Simulation summary

TaNb4VN6 (#174), uniaxially strained by +2% along [1-100] by r2SCAN -> mean transverse strain -0.501 %
Sn2SSe (Pmn21), at 2 GPa by r²SCAN+rVV10 -> volume 24.6 Å³/atom
Ge7C (P-43m) by PBE -> lowest optical phonon at the zone centre (negative if imaginary) 81.88 cm⁻¹
Co3Ni2Si10 (#166) by MACE-MPA-0 (machine-learned potential) -> bulk modulus 184 GPa
Na2PdC2 (#164), P = 5 GPa by r2SCAN -> lattice constant a 4.213 Å, lattice constant c 5.210 Å, density 3.659 g/cm³, mean distance to the nearest neighbour 1.890 Å, shortest distance from Na to its first shell of neighbours 2.481 Å, longest distance from Na to its first shell of neighbours 2.481 Å; vs observed: Na2PdC2 (P-3m1) at ambient pressure: a = 4.464 Å (powder diffraction)
PbTi2SnO6 (#123) by r2SCAN -> computed smallest direct gap 1.452 eV
In4Sb3P (#215) by PBEsol -> shear modulus (Hill average) 22.39 GPa, Young's modulus (Hill average) 58.04 GPa, elastic constant C11 68.32 GPa, elastic constant C12 37.01 GPa, elastic constant C44 28.46 GPa, Poisson's ratio (Hill average) 0.296
ilmenite TiFeO3 (#148) by MACE-MPA-0 (machine-learned potential) -> volume 11.1 Å³/atom; vs observed: volume 10.53 Å³/atom (diffraction)
ScBiSe2Te (#160) by PET-OMat-S+D3(BJ) (machine-learned potential) -> formation energy -0.87 eV/atom
CoAg (#194) by PET-OMat-S (machine-learned potential) -> volume 14.5 Å³/atom
VCrCl6, sheet, uniaxial strain ε_yy = -1%, y in-plane and ⊥ shortest lattice vector by r2SCAN -> electron affinity 5.75 eV
Pb2CGe (#160) by PET-OMAD-S (machine-learned potential) -> elastic constant C44 20.06 GPa